Within r2SCAN+U, the nickel iron oxide NiFe5O8 in C2/m is found to have a bandgap pressure coefficient α_P of -10.6 meV/GPa, a calculated band gap volume deformation potential of 2.05 eV, a calculated slope of the minimum direct gap vs. ln(V/V_0) of 2.01 eV, a fractional change in magnetic moment per fractional change in volume of 0.14 and a B of 194 GPa.
When AlPO4 (berlinite, P3121) is measured, the bulk modulus is 29.3 GPa (298 K, adiabatic, constant electric field). Within DFT (r2SCAN), AlPO4 in P2_1 is found to have a bandgap pressure coefficient α_P of 129 meV/GPa, a calculated band gap volume deformation potential of -2.01 eV, a calculated slope of the minimum direct gap vs. ln(V/V_0) of -1.69 eV and a B of 15.7 GPa.
the cobalt rhenium oxide CoRe2O8 in P-3m1 was studied in r2SCAN+U+rVV10, where its bandgap pressure coefficient α_P equals -53.9 meV/GPa, its calculated band gap volume deformation potential equals 0.89 eV, its calculated slope of the minimum direct gap vs. ln(V/V_0) equals 0.57 eV, its fractional change in magnetic moment per fractional change in volume equals -0.01 and its B equals 16.5 GPa.
Within DFT (r2SCAN), the barium strontium indium oxide Ba2SrIn2O6 in I4/mmm is found to have a bandgap pressure coefficient α_P of 17.8 meV/GPa, a calculated band gap volume deformation potential of -1.84 eV, a calculated slope of the minimum direct gap vs. ln(V/V_0) of -2.60 eV and a B of 103 GPa.
layered hexagonal MgMoN2 was studied in DFT (r2SCAN), where its bandgap pressure coefficient α_P equals 9.5 meV/GPa, its calculated band gap volume deformation potential equals -2.49 eV, its calculated slope of the minimum direct gap vs. ln(V/V_0) equals -0.48 eV and its B equals 264 GPa.
Within r2SCAN+rVV10, Pa(PO4)F2 in Pmmn is found to have a bandgap pressure coefficient α_P of 26.9 meV/GPa, a calculated band gap volume deformation potential of -0.70 eV, a calculated slope of the minimum direct gap vs. ln(V/V_0) of -0.83 eV and a B of 26.1 GPa.
Cs3VO(CO3)(O2)2 in Cm was studied in DFT (r2SCAN), where its bandgap pressure coefficient α_P equals 25.2 meV/GPa, its calculated band gap volume deformation potential equals -0.64 eV, its calculated slope of the minimum direct gap vs. ln(V/V_0) equals -0.73 eV and its B equals 25.4 GPa.
Zn2GeF6 in P-31m was studied in DFT (r2SCAN), where its bandgap pressure coefficient α_P equals -35.7 meV/GPa, its calculated band gap volume deformation potential equals 2.93 eV, its calculated slope of the minimum direct gap vs. ln(V/V_0) equals 2.98 eV and its B equals 81.9 GPa.
Within r2SCAN+U, K2Mn3V2O8(CO3) in P6_3/m is found to have a bandgap pressure coefficient α_P of -56.4 meV/GPa, a calculated band gap volume deformation potential of 4.25 eV, a calculated slope of the minimum direct gap vs. ln(V/V_0) of 4.25 eV, a fractional change in magnetic moment per fractional change in volume of 0.10 and a B of 75.4 GPa.
Within r2SCAN+U, V3O5F in Pm is found to have a bandgap pressure coefficient α_P of -19.1 meV/GPa, a calculated band gap volume deformation potential of 3.83 eV, a calculated slope of the minimum direct gap vs. ln(V/V_0) of 2.95 eV, a fractional change in magnetic moment per fractional change in volume of 0.37 and a B of 201 GPa.
Within DFT (r2SCAN), the silver rhodium fluoride Ag2RhF5 in Cmcm is found to have a bandgap pressure coefficient α_P of 11.7 meV/GPa, a calculated band gap volume deformation potential of -0.67 eV, a calculated slope of the minimum direct gap vs. ln(V/V_0) of -1.22 eV and a B of 56.9 GPa.
Within r2SCAN+U, the cobalt vanadium oxide Co2V2O7 in P2_1/c is found to have a bandgap pressure coefficient α_P of -18.1 meV/GPa, a calculated band gap volume deformation potential of 1.95 eV, a calculated slope of the minimum direct gap vs. ln(V/V_0) of 1.95 eV, a fractional change in magnetic moment per fractional change in volume of 0.08 and a B of 108 GPa.
Fe3O4F2 in C2/m was studied in r2SCAN+U, where its bandgap pressure coefficient α_P equals -5.4 meV/GPa, its calculated band gap volume deformation potential equals 0.81 eV, its calculated slope of the minimum direct gap vs. ln(V/V_0) equals 0.29 eV, its fractional change in magnetic moment per fractional change in volume equals 0.22 and its B equals 152 GPa.
the calcium iridium oxide Ca2Ir3O8 in C2/m was studied in DFT (r2SCAN), where its bandgap pressure coefficient α_P equals -5.9 meV/GPa, its calculated band gap volume deformation potential equals 0.78 eV, its calculated slope of the minimum direct gap vs. ln(V/V_0) equals 0.89 eV, its fractional change in magnetic moment per fractional change in volume equals 0.50 and its B equals 133 GPa.
Within r2SCAN+rVV10, Cd2TeS in P3m1 is found to have a bandgap pressure coefficient α_P of 14.0 meV/GPa, a calculated band gap volume deformation potential of -0.70 eV, a calculated slope of the minimum direct gap vs. ln(V/V_0) of -0.70 eV and a B of 49.9 GPa.
Within r2SCAN+rVV10, HgCdTe2 in I-42d is found to have a bandgap pressure coefficient α_P of 65.5 meV/GPa, a calculated band gap volume deformation potential of -2.82 eV, a calculated slope of the minimum direct gap vs. ln(V/V_0) of -2.82 eV and a B of 43.0 GPa.
Within r2SCAN+rVV10, the cesium sulfide Cs2S5 in P2_12_12_1 is found to have a bandgap pressure coefficient α_P of -46.7 meV/GPa, a calculated band gap volume deformation potential of 0.66 eV, a calculated slope of the minimum direct gap vs. ln(V/V_0) of 0.67 eV and a B of 14.1 GPa.
Ca8PN4 in F-43m was studied in DFT (r2SCAN), where its bandgap pressure coefficient α_P equals 20.5 meV/GPa, its calculated band gap volume deformation potential equals -1.08 eV, its calculated slope of the minimum direct gap vs. ln(V/V_0) equals -1.00 eV, its fractional change in magnetic moment per fractional change in volume equals 0.06 and its B equals 52.4 GPa.
Within DFT (r2SCAN), Li3P7 in P212121 is found to have a bandgap pressure coefficient α_P of -51.9 meV/GPa, a calculated band gap volume deformation potential of 1.36 eV, a calculated slope of the minimum direct gap vs. ln(V/V_0) of 1.32 eV and a B of 26.2 GPa.
C10H18N2O7 in Pc was studied in r2SCAN+rVV10, where its bandgap pressure coefficient α_P equals -9.4 meV/GPa, its calculated band gap volume deformation potential equals 0.21 eV, its calculated slope of the minimum direct gap vs. ln(V/V_0) equals -0.38 eV and its B equals 22.6 GPa.
Within r2SCAN+U, MgFeO(PO4) in Cc is found to have a bandgap pressure coefficient α_P of -9.8 meV/GPa, a calculated band gap volume deformation potential of 1.16 eV, a calculated slope of the minimum direct gap vs. ln(V/V_0) of 1.28 eV, a fractional change in magnetic moment per fractional change in volume of 0.06 and a B of 118 GPa.
Within DFT (r2SCAN), Ca2InGaS5 in Cmc21 is found to have a bandgap pressure coefficient α_P of -6.5 meV/GPa, a calculated band gap volume deformation potential of 0.33 eV, a calculated slope of the minimum direct gap vs. ln(V/V_0) of -0.07 eV and a B of 49.9 GPa.
Within r2SCAN+U, CuCoAs2O7 in P1 is found to have a bandgap pressure coefficient α_P of -27.4 meV/GPa, a calculated band gap volume deformation potential of 2.87 eV, a calculated slope of the minimum direct gap vs. ln(V/V_0) of 2.63 eV, a fractional change in magnetic moment per fractional change in volume of 0.20 and a B of 105 GPa.
Measurements on YAsO4 (I41/a) find a bulk modulus of 149 GPa (powder, 295 K, synchrotron XRD in a diamond-anvil cell). Within DFT (r2SCAN), scheelite-type YAsO4 in I41/a is found to have a bandgap pressure coefficient α_P of 38.5 meV/GPa, a calculated band gap volume deformation potential of -6.07 eV, a calculated slope of the minimum direct gap vs. ln(V/V_0) of -6.07 eV and a B of 158 GPa.
Sr3Sc2Bi4 intermetallic in C2/m was studied in r2SCAN+rVV10, where its bandgap pressure coefficient α_P equals -92.7 meV/GPa, its calculated band gap volume deformation potential equals 2.55 eV, its calculated slope of the minimum direct gap vs. ln(V/V_0) equals 1.39 eV and its B equals 27.6 GPa.
Within r2SCAN+U, Cr4OF11 in P2 is found to have a bandgap pressure coefficient α_P of -8.6 meV/GPa, a calculated band gap volume deformation potential of 0.39 eV, a fractional change in magnetic moment per fractional change in volume of 0.06 and a B of 46.0 GPa.
LiGa(NH2)4 in P21 was studied in r2SCAN+rVV10, where its bandgap pressure coefficient α_P equals 124 meV/GPa, its calculated band gap volume deformation potential equals -1.98 eV, its calculated slope of the minimum direct gap vs. ln(V/V_0) equals -1.98 eV and its B equals 15.9 GPa.
Within DFT (r2SCAN), PdAuTeO6 in C2/c is found to have a bandgap pressure coefficient α_P of 2.7 meV/GPa, a calculated band gap volume deformation potential of -0.29 eV, a calculated slope of the minimum direct gap vs. ln(V/V_0) of -0.64 eV, a fractional change in magnetic moment per fractional change in volume of 0.22 and a B of 106 GPa.
Within r2SCAN+rVV10, RbNaS in P4/nmm is found to have a bandgap pressure coefficient α_P of 154 meV/GPa, a calculated band gap volume deformation potential of -4.05 eV, a calculated slope of the minimum direct gap vs. ln(V/V_0) of -4.37 eV and a B of 26.3 GPa.
MgZn2F6 in P-31m was studied in DFT (r2SCAN), where its bandgap pressure coefficient α_P equals 29.9 meV/GPa, its calculated band gap volume deformation potential equals -3.11 eV, its calculated slope of the minimum direct gap vs. ln(V/V_0) equals -3.87 eV and its B equals 104 GPa.
Within DFT (r2SCAN), the strontium zinc bismuth fluoride SrZnBiF in P4/nmm is found to have a bandgap pressure coefficient α_P of 17.0 meV/GPa, a calculated band gap volume deformation potential of -0.77 eV, a calculated slope of the minimum direct gap vs. ln(V/V_0) of -0.77 eV and a B of 45.6 GPa.
Within r2SCAN+U, the silver cobalt oxide AgCoO2 in P6_3/mmc is found to have a bandgap pressure coefficient α_P of 1.1 meV/GPa, a calculated band gap volume deformation potential of -0.20 eV, a calculated slope of the minimum direct gap vs. ln(V/V_0) of -0.86 eV and a B of 185 GPa.